First-principles data

Formula	Symmetry	Case	Theory	Remark	Result	experimental value
ordered Hf₀.₂₅Zr₀.₇₅O₂	C222	+3% biaxial strain parallel to (100)	DFT (LDA)	-	conduction-band effective mass 0.64 m_e	-
Fe₄C	Pm3̄m	-	PW91	-	net magnetization 1.52 μ_B/atom	-
CdHfSi2O7	C2	-	DFT-PBEsol	-	min. Cd–1NN distance 2.204 Å; longest Cd–neighbour distance in the first coordination sphere 2.261 Å	-
MoVSe4	P-6m2	-	rev-vdW-DF2	-	volume per atom 20.3 Å^3/atom	-
Ti₃GeO₈	P3m1	+2% biaxial strain parallel to (112̄0)	PBE+U	-	theoretical bandgap 3.90 eV	-
RuHfBa₂O₆	Fm3̄m	-	MACE-MPA-0 (machine-learned potential)	-	lowest q = 0 optical phonon frequency ν_opt (minus sign if imaginary) 112.8 cm⁻¹	-
Sr2MnGe3	Pnnm	-	DFT-PBE	-	formation enthalpy -0.37 eV per atom	-
SrCo2P2	I4/mmm	+1.6% uniaxial strain along [001]	DFT-PBEsol	-	a 3.698 Å; lattice parameter c 11.63 Å; density ρ 5.584 g/cm³; average nearest-neighbor distance 2.378 Å; min. Co–1NN distance 2.188 Å; longest Co–neighbour distance in the first coordination sphere 2.188 Å	unstrained SrCo2P2 (ThCr2Si2 type, I4/mmm): a = 3.794, c = 11.61 Å
ScInN2	C2/m	-	PET-MAD-S 1.6 (machine-learned potential)	-	formation enthalpy -1.06 eV per atom	-
TiSi₂O₆	C222	uniaxially strained by -0.8% along [010]	PET-OMat-S (machine-learned potential)	-	volume per atom 16.0 Å^3/atom	-
ZrC	P6₃/mmc	P = 10 GPa	r2SCAN+rVV10+SOC	-	theoretical bandgap 0.00 eV	-
Au₂LiSb₂	I4/mmm	P = 1 GPa	PET-OMat-S (machine-learned potential)	-	volume per atom 24.7 Å^3/atom	-
Hf₂S₂TeSe	P3m1	+1.2% biaxial strain parallel to (0001)	PBE+D3(BJ)	-	a 3.734 Å; lattice parameter c 48.47 Å; density ρ 7.123 g/cm³; average nearest-neighbor distance 2.621 Å; min. Se–1NN distance 2.683 Å; longest Se–neighbour distance in the first coordination sphere 2.686 Å	-
rhombohedral BiAgSe₂	R3̄m	uniaxially strained by +3.6% along [112̄0]	DFT (LDA)	-	volume per atom 23.5 Å^3/atom	unstrained BiAgSe2 (R-3m): volume = 24.77 Å³/atom (diffraction)
Ag₂HBr	P4/nmm	-	PBE+D3	-	hole effective mass (harmonic mean over directions) 0.339 m_e	-
ordered Ta₀.₅Nb₀.₅P	P4/mmm	-	PET-OMAD-S (machine-learned potential)	without LO-TO splitting	highest phonon wavenumber at q = 0 (without LO–TO splitting) 371 cm⁻¹	-
PtCdH₆	R3̄m	-	PBE+D3(BJ)	-	conduction-band effective mass 0.33 m_e	-
ZnCdMgTe₃	P3m1	+1% biaxial strain parallel to (0001)	HSE06@PBE	-	theoretical bandgap 1.65 eV	-
NaZn3Al	P6/mmm	-	DFT-PBE	-	volume per atom 18.3 Å^3/atom	-
SrPbTi2O6	I4mm	-	mBJ	doubtful	hole effective mass (harmonic mean over directions) 1.058 m_e	-
InAl5P6	Cm	-1% uniaxial strain along [010]	DFT-PBE	-	volume per atom 21.6 Å^3/atom	-
NbTiZrN₃	Imm2	+1.6% biaxial strain parallel to (001)	MACE-MPA-0 (machine-learned potential)	-	strain energy E_s 6.599 meV/atom; average in-plane stress (σ_xx + σ_yy)/2 (tensile > 0) 5.928 GPa	-
MgSnO2	P4mm	-	PBE+D3(BJ)	-	a 3.864 Å; lattice parameter c 4.605 Å; density ρ 4.227 g/cm³; average nearest-neighbor distance 2.056 Å	-
ZrZnO₃	R3c	-	HSE06@PBE	-	theoretical bandgap 5.59 eV	-
PtPd₄Ge	P6̄m2	-	DFT-r2SCAN	-	formation enthalpy -0.19 eV per atom	-
Zn₅S₂SeTe₂	R3m	-	DFT-PBEsol	doubtful: the gap is so narrow that the bands may be inverted	hole effective mass (harmonic mean over directions) 0.212 m_e	-
MoZrS₄	P2/m	-	rVV10	-	volume per atom 20.4 Å^3/atom	-
Al2SbP	P-6m2	-	DFT (LDA)	doubtful: it includes the strain energy of another functional's geometry	formation enthalpy 0.30 eV per atom	-
W₂GaCuO₈	C2/c	+2% biaxial strain parallel to (100)	DFT-r2SCAN	-	a 9.050 Å; unit cell dimension b 11.60 Å; lattice parameter c 5.034 Å; density ρ 7.907 g/cm³; average nearest-neighbor distance 1.890 Å; min. W–1NN distance 1.811 Å	-
W2Mo2Se3Te5	Pm	+1.5% biaxial strain in the (001) plane	r2SCAN+rVV10	-	electronic DOS in a window of about ±0.4 eV centered on the Fermi energy 0.270 states/eV per atom	-
Cr₃Zr₄N₇	C2/m	uniaxially strained by -2% along [100]	MACE-MPA-0 (machine-learned potential)	-	strain energy E_s 4.384 meV/atom; uniaxial normal stress (compression negative) -6.612 GPa	-
CsScNb2O7	P4/mmm	-	DFT-PBE	doubtful: it includes the strain energy of another functional's geometry	formation enthalpy -2.56 eV per atom	-